Formula	Space group	Case	Theory	Remark	Calculated VBM–CBM gap [eV]	experiment
orthorhombic In₂N₃Y	Immm, orthorhombic	(010) face, 9.6 Å film	SCAN	-	0.74	-
GaP	-	-	DFT (LDA)	-	1.43	band gap = 2.3 eV (p-type)
orthorhombic AgBiCs₂	Cmcm, orthorhombic	-	HSE06@PBE	-	1.24	-
Al3Sb2P	Cmc21	-	hybrid DFT (HSE06)	-	1.94	-
orthorhombic C₂NiY	Amm2, orthorhombic	(010) face, 9.0 Å film	DFT (LDA)	-	0.00	-
chalcopyrite AgGaS₂	I4̄2d, tetragonal	(110) face, 5.9 Å film	DFT-PBE	-	1.73	bulk AgGaS2 (chalcopyrite, I-42d): band gap = 2.7 eV (298 K)
Mg4H2O5	P-3m1	sheet, 2 layers	HSE06@PBE	-	4.17	-
rock-salt YBi	Fm-3m	(110) surface, 6.6 Å film	DFT-PBEsol	-	0.00	bulk YBi (Fm-3m): band gap = 0 eV (metallic, no gap)
monoclinic Hf₂SSeTe₂	Pm, monoclinic	2D sheet, 2 layers	PBE+D3(BJ)	-	0.00	-
trigonal AsGaInP	P3m1, trigonal	(112̄0) face, 4.1 Å film	HSEsol	-	2.53	-
Li6AsPO8	Pm	-	r²SCAN0	-	7.75	-
triclinic Al₃As₆Ga₂In	P1, triclinic	-	DFT-PBEsol	-	0.61	-
tetragonal BeCdP₄Sn₂	I4̄, tetragonal	(100) face, 14.2 Å film	HSE06@PBE	-	0.53	-
hexagonal InS	P6₃/mmc, hexagonal	-	r²SCAN+D3(BJ)	-	1.19	InS (orthorhombic, Pnnm): band gap = 2.11 eV (single crystal, 10 K, optical absorption)
trigonal Al₂As₂GaP	P3m1, trigonal	-	DFT (r2SCAN)	-	1.62	-
tetragonal GeN₄Sn₂	I4̄2d, tetragonal	-	DFT-PBEsol	-	0.69	-
CuPt-ordered AsGa₂P	R3m, rhombohedral	(112̄0) face, 7.8 Å film	HSE06@PBE	-	1.71	bulk AsGa2P (alloy, F-43m): band gap = 2.0 eV (300 K)
hexagonal Hf₂LuZr	P6̄m2, hexagonal	(112̄0) face, 8.1 Å film	DFT-PBE	-	0.00	-
monoclinic AsGaIn₂P₂	Cm, monoclinic	-	PBE0@PBE	-	1.73	-
calcite CaCO3	R-3c	-	HSE06@PBE	-	7.23	-
Mg3AsP	Cmme	-	rSCAN	-	0.84	-
Si2GeO6	C2	-	PBE0@PBE	-	7.47	-
tetragonal O₆PbSnSrTi	P4mm, tetragonal	-	DFT (r2SCAN)	-	2.18	-
rhombohedral In₂S₃	R3̄m, rhombohedral	-	hybrid DFT (HSE06)	-	1.47	In2S3 (beta, tetragonal, I41/amd): band gap = 2.0 eV (single crystal, optical absorption)
trigonal HfSSe	P3m1, trigonal	2D sheet, 3 layers	hybrid DFT (HSE06)	-	1.31	-
monoclinic Cl₈TiZr	P2, monoclinic	-	hybrid DFT (HSE06)	-	3.73	-
PtSe₄Sn	-	2D sheet	TPSS	-	0.95	-
SnO	Pmn21	sheet, 1 layer	hybrid DFT (HSE06)	-	3.39	SnO (P4/nmm): optical gap = 4.2 eV (nanostructure, 1 layer, electron energy-loss onset)
PtAuIn4	R-3m	-	DFT-PBE	-	0.00	-
cubic CdCl₆Cs₂Hg	Fm3̄m, cubic	-	DFT-PBEsol	doubtful	0.38	-
GeSi2N4	P21/m	-	GLLB-SC	-	5.72	-
trigonal PtS₂	P3̄m1, trigonal	2D sheet, 1 layer	hybrid DFT (HSE06)	-	2.75	PtS2 (P-3m1): optical gap = 1.6 eV (nanostructure, 1 layer)